DFT results

ZnV2O6 (Amm2), at 2 GPa by r2SCAN (remark: without LO-TO splitting) → maximum zone-center phonon frequency (no LO-TO splitting) 1077 cm^-1; vs measured: ZnV2O6 (C2/m) at ambient pressure: highest zone-centre phonon 914 cm⁻¹ (powder, Raman)
GaIn3Se3S (Cm) by HSE06+D3(BJ) → calculated minimum direct band gap 1.353 eV
NaYRuH6 (F-43m) by vdW-DF3-opt2 → volume 9 Å³ per atom
sodium manganese trichloride (NaMnCl3) (R-3), +3% (11-20) biaxial strain by SevenNet-l3i5 (machine-learned potential) → strain-induced change in total energy 5.436 meV per atom, direction-averaged in-plane stress σ_ip (positive for tension) 1.163 GPa